In2CdSiN4 (I-42m), under an applied pressure of 10 GPa by MACE-MPA-0 (machine-learned potential) → softest optical mode frequency at q = 0 (negative if unstable) 97.95 1/cm
BaSbO3 (R-3), under biaxial strain of -2.25% in the (11-20) plane by HSE06 (remark: doubtful: two programs disagree under PBEsol) → computed bandgap energy 1.68 eV [experimental value: unstrained BaSbO3 (breathing-distorted cubic perovskite, Fm-3m): smallest direct gap = 2.54 eV (powder, 300 K, diffuse reflectance spectroscopy)]
ordered Ba0.75Sr0.25CuSb (C2/m) by rev-vdW-DF2 → electronic DOS in a window of about ±0.4 eV centered on the Fermi energy 0.230 states/eV per atom
1T-NbTe2 (P-3m1), +2.25% uniaxial strain along [11-20] by rVV10 (remark: without LO-TO splitting) → highest optical phonon frequency at Γ 240 1/cm [experimental value: unstrained NbTe2 (monoclinic distorted 1T, C2/m): highest zone-centre phonon = 254.1 cm⁻¹ (Raman spectroscopy)]
La2ZnN2 (I4/mmm) by SOGGA → electronic DOS in a window of about ±0.2 eV centered on the Fermi energy 0.373 states/eV per atom
Pb3CdSSeTe2 (Cm) by LDA (remark: without LO-TO splitting) → highest optical phonon frequency at Γ 218 1/cm
ordered CaAl0.5Ga0.5TaO5 (C2) by EV93 → average electronic part of the relative permittivity 3.870, static refractive index n(0) averaged over directions 1.967
Sr4SbBiO (I4mm), with the lattice vectors of Ba4SbBiO by HSE06 → softest optical mode frequency at q = 0 (negative if unstable) 42.17 1/cm
AlAgSe2 (R-3m) by PBEsol → volume 22.7 Å³/atom [experimental value: AlAgSe2 (I-42d): volume = 23.83 Å³/atom (diffraction)]
SnTi2Ca2O8 (C2/m) by HSE06 → enthalpy of formation -2.89 eV/atom
RhTa (P2_1/m) by r²SCAN → lattice constant a 2.833 Å, unit cell dimension b 4.584 Å, lattice parameter c 4.905 Å, D_calc 14.91 g/cc, nearest-neighbor distance averaged over all atoms 2.605 Å, conventional unit cell angle β 96.89 °
InFe2MoN (P4/mmm) by PBEsol → magnetic moment 0.76 μB/atom
Sn2NbSr3O9 (P-3m1) by MACE-MPA-0 (machine-learned potential) (remark: without LO-TO splitting) → highest optical phonon frequency at Γ 658 1/cm
Ca2AgZn (P4/mmm) by r2SCAN+SOC → electronic DOS in a window of about ±0.2 eV centered on the Fermi energy 0.727 states/eV per atom
SnLuLa2N (P4/mmm) by PET-OMAD-S (machine-learned potential) (remark: without LO-TO splitting) → highest optical phonon frequency at Γ 317 1/cm
InAlMo2O8 (P-3m1), +0.5% biaxial strain in the (0001) plane by PET-OMAD-S (machine-learned potential) → volume 16.1 Å³/atom
GeSe2 (P6_3mc), under biaxial strain of -3% in the (0001) plane by rVV10 → electronic DOS in a window of about ±0.2 eV centered on the Fermi energy 0.379 states/eV per atom, strain-induced change in total energy 11.14 meV/atom, half-trace of the in-plane stress tensor (compression negative) -2.804 GPa
Pd4Mo (I4/m), under biaxial strain of +3% in the (001) plane by MEAM (force field) → volume 15.0 Å³/atom
Ge2Si (P-3m1), (0001) in-plane biaxial strain of +1.5%, no out-of-plane cell relaxation by r2SCANh → computed bandgap energy 0.96 eV
SnCu2Cl6 (R3), (0001) in-plane biaxial strain of +3%, no out-of-plane cell relaxation by rVV10 → strain-induced change in total energy 7.505 meV/atom, half-trace of the in-plane stress tensor (compression negative) 1.558 GPa
In3Pd3Pt3Sc2Zr (Imm2), under biaxial strain of +2% in the (100) plane by HSE06 → computed bandgap energy 0.00 eV
AlCsF4 (P4/mmm) by BEEF-vdW → computed bandgap energy 7.17 eV
Au7Pd (Fm-3m) by PET-OMAD-S (machine-learned potential) → volume 16.6 Å³/atom
ordered CaTe0.2Se0.8 (Immm), under an applied pressure of 1 GPa by HSE06 → computed minimum direct energy gap 2.737 eV